Simulation summary

DFT (PBE) gives NiCo$_3$Si$_8$ (R$\bar{3}$m) (-1% [11$\bar{2}$0] uniaxial strain) a cell parameter along the c axis of 37.34 Å, a density ρ of 4.953 g/cm³, an average distance from each atom to its closest neighbor of 2.301 Å, a shortest bond length from Ni to its first coordination sphere of 2.331 Å, a maximum distance from Ni to its first-shell neighbors of 2.384 Å and an average lateral strain of 0.329 %. DFT (PBE) gives SnSi$_4$C$_5$ (I$\bar{4}$m2) (biaxial ε$_∥$ = -1.5%, (100) plane) a cell parameter along the c axis of 22.35 Å, a density ρ of 4.297 g/cm³, an average distance from each atom to its closest neighbor of 1.914 Å, a shortest bond length from Sn to its first coordination sphere of 2.115 Å, a maximum distance from Sn to its first-shell neighbors of 2.120 Å and a strain perpendicular to the (100) plane of 0.549 %. r2SCAN+rVV10 gives GeZnO$_2$ (P4mm) (remark: doubtful) a cell parameter along the c axis of 4.182 Å. DFT (PBEsol) predicts that Al$_4$TiLa (P6/mmm) (+4.5% [11$\bar{2}$0] uniaxial strain) has a cell parameter along the c axis of 6.789 Å, a density ρ of 4.061 g/cm³, an average distance from each atom to its closest neighbor of 2.735 Å, a shortest bond length from Al to its first coordination sphere of 2.575 Å, a maximum distance from Al to its first-shell neighbors of 3.307 Å and an average lateral strain of -1.093 %. DFT (PBEsol) predicts that Fe2CoPd5 (P4/mmm) (+0.75% biaxial strain in the (100) plane) has a cell parameter along the c axis of 3.783 Å, a density ρ of 10.74 g/cm³, an average distance from each atom to its closest neighbor of 2.642 Å, a shortest bond length from Co to its first coordination sphere of 2.656 Å, a maximum distance from Co to its first-shell neighbors of 2.698 Å and a strain perpendicular to the (100) plane of -0.561 %. DFT (PBEsol) predicts that L10 ZnPd (P4/mmm) (+2% [100] uniaxial strain) has a cell parameter along the c axis of 3.294 Å, a density ρ of 10.33 g/cm³, an average distance from each atom to its closest neighbor of 2.628 Å, a shortest bond length from Pd to its first coordination sphere of 2.628 Å, a maximum distance from Pd to its first-shell neighbors of 2.923 Å and an average lateral strain of -0.731 %. As measured, unstrained ZnPd (P4/mmm) has a = 2.899, c = 3.346 Å (diffraction). DFT (r2SCAN) gives In4PAs3 (R3m) (-1.2% uniaxial strain along [11-20]) a cell parameter along the c axis of 42.07 Å, a density ρ of 5.370 g/cm³, an average distance from each atom to its closest neighbor of 2.604 Å, a shortest bond length from P to its first coordination sphere of 2.561 Å, a maximum distance from P to its first-shell neighbors of 2.598 Å and an average lateral strain of 0.324 %. DFT (PBE) predicts that rutile-type IrO$_2$ (-1.6% [100] uniaxial strain) has a cell parameter along the c axis of 3.193 Å, a density ρ of 11.36 g/cm³, an average distance from each atom to its closest neighbor of 1.979 Å, a shortest bond length from O to its first coordination sphere of 1.979 Å, a maximum distance from O to its first-shell neighbors of 2.013 Å and an average lateral strain of 0.663 %. Measurements on unstrained IrO2 (rutile, P42/mnm) find a = 4.49, c = 3.14 Å. Measurements on unstrained IrO2 (tetragonal, P42/mnm) find a density of 11.7 g/cm³ (298 K). DFT (PBEsol) predicts that V$_2$Ti$_2$Ta$_3$C$_7$ (R$\bar{3}$m) (biaxial ε$_∥$ = -1.5%, (11$\bar{2}$0) plane) has a cell parameter along the c axis of 51.29 Å, a density ρ of 9.946 g/cm³, an average distance from each atom to its closest neighbor of 2.112 Å, a shortest bond length from C to its first coordination sphere of 2.066 Å, a maximum distance from C to its first-shell neighbors of 2.189 Å and a strain perpendicular to the (11$\bar{2}$0) plane of 0.908 %. DFT (PBEsol) gives TaTiC$_2$ (P4/mmm) (+2% [100] uniaxial strain) a cell parameter along the c axis of 4.360 Å, a density ρ of 9.903 g/cm³, an average distance from each atom to its closest neighbor of 2.180 Å, a shortest bond length from Ta to its first coordination sphere of 2.180 Å, a maximum distance from Ta to its first-shell neighbors of 2.205 Å and an average lateral strain of -0.440 %. DFT (PBEsol) predicts that ZrCdAu$_6$Se$_6$ (R3) (at 4 GPa) (remark: doubtful) has a cell parameter along the c axis of 19.50 Å. DFT (r2SCAN) predicts that TlCu$_2$Se$_2$ (I4/mmm) (+3% [100] uniaxial strain) has a cell parameter along the c axis of 14.16 Å, a density ρ of 7.539 g/cm³, an average distance from each atom to its closest neighbor of 2.643 Å, a shortest bond length from Se to its first coordination sphere of 2.444 Å, a maximum distance from Se to its first-shell neighbors of 2.467 Å and an average lateral strain of -0.836 %. When unstrained TlCu2Se2 (I4/mmm) is measured, a = 3.857, c = 14.038 Å. DFT (PBEsol) gives LuH$_3$O$_3$ (P6$_3$) (biaxial ε$_∥$ = -1.5%, (11$\bar{2}$0) plane) a cell parameter along the c axis of 3.369 Å, a density ρ of 6.785 g/cm³, an average distance from each atom to its closest neighbor of 1.169 Å, a shortest bond length from Lu to its first coordination sphere of 2.297 Å, a maximum distance from Lu to its first-shell neighbors of 2.776 Å and a strain perpendicular to the (11$\bar{2}$0) plane of 1.819 %. DFT (r2SCAN) gives D022 NbPd3 (I4/mmm) (-1.6% biaxial strain in the (100) plane) a cell parameter along the c axis of 7.901 Å, a density ρ of 11.32 g/cm³, an average distance from each atom to its closest neighbor of 2.751 Å, a shortest bond length from Nb to its first coordination sphere of 2.748 Å, a maximum distance from Nb to its first-shell neighbors of 2.813 Å and a strain perpendicular to the (100) plane of 2.041 %. In experiments on unstrained NbPd3 (D022, I4/mmm), a = 3.895, c = 7.913 Å. DFT (r2SCAN) gives ThNi2P2 (P4/nmm) (+1.5% biaxial strain in the (100) plane) a cell parameter along the c axis of 9.091 Å, a density ρ of 8.911 g/cm³, an average distance from each atom to its closest neighbor of 2.445 Å, a shortest bond length from P to its first coordination sphere of 2.269 Å, a maximum distance from P to its first-shell neighbors of 2.386 Å and a strain perpendicular to the (100) plane of -1.487 %. In the lab, unstrained ThNi2P2 (P4/nmm) shows a = 4.085, c = 9.08 Å (Guinier X-ray powder diffraction). DFT (PBEsol) gives PtPd2NiSi2 (P-4m2) (+0.75% biaxial strain in the (100) plane) a cell parameter along the c axis of 5.546 Å, a density ρ of 9.908 g/cm³, an average distance from each atom to its closest neighbor of 2.403 Å, a shortest bond length from Pd to its first coordination sphere of 2.383 Å, a maximum distance from Pd to its first-shell neighbors of 2.811 Å and a strain perpendicular to the (100) plane of -0.913 %. DFT (PBEsol) gives In$_2$PSb (P3m1) (biaxial ε$_∥$ = -2.4%, (10$\bar{1}$0) plane) a cell parameter along the c axis of 7.027 Å, a density ρ of 5.522 g/cm³, an average distance from each atom to its closest neighbor of 2.588 Å, a shortest bond length from In to its first coordination sphere of 2.519 Å, a maximum distance from In to its first-shell neighbors of 2.773 Å and a strain perpendicular to the (10$\bar{1}$0) plane of 2.072 %. DFT (PBEsol) predicts that NiCoFe$_2$ (P4/mmm) (biaxial ε$_∥$ = +1%, (100) plane) has a cell parameter along the c axis of 5.359 Å, a density ρ of 8.675 g/cm³, an average distance from each atom to its closest neighbor of 2.426 Å, a shortest bond length from Co to its first coordination sphere of 2.424 Å, a maximum distance from Co to its first-shell neighbors of 2.904 Å and a strain perpendicular to the (100) plane of -1.900 %. DFT (PBE) predicts that SnSi$_4$ (R$\bar{3}$m) (biaxial ε$_∥$ = -1.2%, (10$\bar{1}$0) plane) has a cell parameter along the c axis of 48.99 Å, a density ρ of 3.361 g/cm³, an average distance from each atom to its closest neighbor of 2.393 Å, a shortest bond length from Sn to its first coordination sphere of 2.521 Å, a maximum distance from Sn to its first-shell neighbors of 2.596 Å and a strain perpendicular to the (10$\bar{1}$0) plane of 0.654 %. DFT (PBEsol) gives Tl$_4$AsF (R$\bar{3}$m) (+1% [11$\bar{2}$0] uniaxial strain) a cell parameter along the c axis of 18.48 Å, a density ρ of 9.886 g/cm³, an average distance from each atom to its closest neighbor of 2.690 Å, a shortest bond length from Tl to its first coordination sphere of 2.469 Å and a maximum distance from Tl to its first-shell neighbors of 3.124 Å. DFT (PBEsol) predicts that Cd$_3$SeTe$_2$ (I$\bar{4}$m2) (-2.4% [100] uniaxial strain) has a cell parameter along the c axis of 19.30 Å, a density ρ of 5.827 g/cm³, an average distance from each atom to its closest neighbor of 2.725 Å, a shortest bond length from Cd to its first coordination sphere of 2.658 Å, a maximum distance from Cd to its first-shell neighbors of 2.793 Å and an average lateral strain of 0.837 %. PBE+D3(BJ) gives AsF$_5$ (I4/m) (biaxial ε$_∥$ = -1.6%, (001) plane) a cell parameter along the c axis of 3.860 Å, a density ρ of 3.536 g/cm³, an average distance from each atom to its closest neighbor of 1.761 Å, a shortest bond length from As to its first coordination sphere of 1.727 Å, a maximum distance from As to its first-shell neighbors of 1.930 Å and a strain perpendicular to the (001) plane of 0.114 %. DFT (PBEsol) gives TaAlBa$_2$O$_6$ (P4/mmm) (biaxial ε$_∥$ = +1%, (100) plane) a cell parameter along the c axis of 8.077 Å, a density ρ of 7.417 g/cm³, an average distance from each atom to its closest neighbor of 2.133 Å, a shortest bond length from Ta to its first coordination sphere of 1.980 Å, a maximum distance from Ta to its first-shell neighbors of 2.019 Å and a strain perpendicular to the (100) plane of -0.612 %. DFT (PBE) gives Tl5AgSe3 (P-62m) (remark: doubtful) a cell parameter along the c axis of 4.365 Å.